Task: estimate the PBE+D3(BJ) result for an atomically thin sheet of TiZrNTe2 (#160) (2 layers).
Answer: electronic DOS in a window of about ±0.2 eV centered on the Fermi energy 0.408 states/eV per atom

Q: What does PBE+D3(BJ) give for the neutral point defect v_S (site 4 of 6) in ordered Mo0.5W0.5S1.5Se0.5 (#156) (36-atom cell, from the pure elements)?
A: The formation energy E_f is 3.32 eV.

Task: estimate the HSE06 hybrid DFT result for ordered Zn2ZrSi0.5Ge0.5N4 (#1).
Answer: calculated VBM–CBM gap 3.61 eV

Measurements on Cs2PtBr6 (Fm-3m) find a = 10.65 Å (K2PtCl6 type).
Q: What does r2SCAN meta-GGA give for vacancy-ordered double perovskite cesium hexabromoplatinate?
A: The unit-cell parameter a is 10.80 Å, the D_calc is 4.959 g/cm^3, the mean nearest-neighbour distance is 2.790 Å and the shortest interatomic distance d_min is 2.495 Å.

Task: estimate the PET-OMat-S (machine-learned potential) result for the (100) surface of ZrTiSi2 (Pmn21) (3.7 Å film).
Answer: specific surface energy 1.85 J/m2

Q: What does PBE+D3(BJ) give for a GeSiN2O(100) slab (#4) (4.8 Å film)?
A: The ionization potential is 6.89 eV.

Task: estimate the DFT (PBE) result for a dicobalt phosphide(001) slab (#62) (13.1 Å film).
Answer: electronic DOS in a window of about ±0.2 eV centered on the Fermi energy 1.196 states/eV per atom

Task: estimate the DFT (PBE) result for the neutral point defect v_Co (site 2 of 3) in Fe7Co6Ni (#10) (28-atom cell).
Answer: mean outward relaxation of the nearest neighbours around the defect -0.086 Å and displacement d_max of the most displaced host atom 0.110 Å

Q: What does DFT (PBEsol) give for a MnFe2Ni3(001) slab (#10) (6.1 Å film)?
A: The net spin moment is 1.76 μB/atom.

In the lab, W0.5Mo0.5SSe (alloy, P63/mmc) shows an optical gap of 1.74 eV (nanostructure, UV-Vis absorbance).
Task: estimate the HSE06@PBE result for an atomically thin sheet of ordered W0.5Mo0.5SSe (#8) (1 layer).
Answer: calculated smallest direct gap 2.148 eV

In the lab, WS2 (bilayer, P63/mmc) shows an optical gap of 1.73 eV (few layers, 2 layers, 300 K, photoluminescence).
Task: estimate the HSE06@PBE result for an atomically thin sheet of tungstenite (tungsten disulfide) (#194) (2 layers).
Answer: calculated VBM–CBM gap 1.97 eV

Q: What does r2SCAN meta-GGA give for a NiCu3(11-20) slab (#166) (5.0 Å film)?
A: The WF is 4.33 eV.

Task: estimate the rev-vdW-DF2 result for an atomically thin sheet of NbBiCl (#156) (4 layers).
Answer: mean nearest-neighbour distance 2.708 Å, height difference Δz between the highest and lowest atoms 27.18 Å and mean spacing of neighbouring layers 7.687 Å

Q: What does DFT (PBE) give for the neutral point defect v_Se in a sheet of HfSSe (36-atom cell, from the pure elements)?
A: The formation energy E_f is 2.92 eV.

Q: What does DFT (PBE) give for RhCo2 (#71)?
A: The electronic DOS in a window of about ±0.2 eV centered on the Fermi energy is 1.370 states/eV per atom, the avg. Fermi velocity vF is 2.919 10⁵ m/s, the spin polarisation near the Fermi level is -48.91 % and the largest on-site spin moment is 1.807 μB.

Task: estimate the DFT (PBEsol) result for KScO2 (R-3m) (remark: doubtful: it includes the strain energy of another functional's geometry).
Answer: formation energy from the elements -2.96 eV/atom

Task: estimate the WC result for TiFeB2 (#31) (remark: not the ground state).
Answer: net spin moment 0.30 μB/atom

Task: estimate the r2SCAN meta-GGA result for Mn substituting for W in WTiSi2 (P-6m2) (1 in 9) (remark: doubtful: it includes the strain energy of another functional's geometry).
Answer: substitutional energy -0.01 eV

Q: What does DFT-LDA give for the (100) surface of SnGeO4 (P-421m) (4.7 Å film) (remark: doubtful: it includes the strain energy of another functional's geometry)?
A: The specific surface energy is 1.00 J/m2.

Task: estimate the r2SCAN meta-GGA result for a (001) slab of Mg2Ag (about 10 Å thick, with Li for the outermost Mg) (remark: doubtful).
Answer: electronic DOS in a window of about ±0.2 eV centered on the Fermi energy 0.325 states/eV per atom

Q: What does DFT (PBEsol) give for VNbO5 (#10) (remark: doubtful)?
A: The unit-cell parameter a is 5.338 Å and the cell length c is 11.97 Å.

Q: What does DFT (PBEsol) give for MnCoSb4 (#10)?
A: The atomic volume is 20.2 A^3/atom.

Q: What does r2SCAN meta-GGA give for the neutral point defect Ge_Si (next to 5 Ge, 4 Mo and 1 W) in ordered W0.5Mo0.5GeSi (#99) (24-atom cell, from the pure elements)?
A: The formation energy E_f is 0.54 eV.

Task: estimate the r²SCAN+D3(BJ)-ATM result for an atomically thin sheet of CaCdBr4 (#10) (1 layer).
Answer: cleavage energy Ecl 0.15 J/m2

Task: estimate the PBE+D3 result for the neutral point defect v_Ga (next to 2 As and 2 P) in ordered In0.4Ga0.6P0.4As0.6 (#8) (30-atom cell, from the pure elements) (remark: doubtful: it includes the strain energy of another functional's geometry).
Answer: formation energy E_f 3.34 eV

Task: estimate the revPBE result for a (110) slab of PtCdPb (about 9 Å thick, with Ag for the outermost Cd) (remark: doubtful).
Answer: electronic DOS in a window of about ±0.2 eV centered on the Fermi energy 0.490 states/eV per atom

Task: estimate the PET-OMat-S (machine-learned potential) result for the (100) surface of TaAs2 (C2/m) (12.2 Å film).
Answer: specific surface energy 1.23 J/m2

Task: estimate the PW91 result for AgBP2S6 (#5).
Answer: conduction-band effective mass 0.97 m0

Task: estimate the DFT-LDA result for a bismuth oxyselenide(101) slab (#139) (3.7 Å film).
Answer: electron affinity χ 3.70 eV

Task: estimate the PBE+D4 result for a rock-salt lithium hydride(110) slab (7.0 Å film).
Answer: specific surface energy 0.92 J/m2

Task: estimate the DFT-LDA result for an ordered Si0.5Ge0.25Sn0.25(11-20) slab (#156) (6.2 Å film, hydrogen-capped) (remark: doubtful: it includes the strain energy of another functional's geometry).
Answer: excess energy per unit surface area vs. the bulk and free H2 molecules 0.168 J/m2

Task: estimate the DFT (PBE) result for a (0001) slab of HfSn2 (about 13 Å thick, with Pb for the outermost Sn).
Answer: electronic DOS in a window of about ±0.2 eV centered on the Fermi energy 0.723 states/eV per atom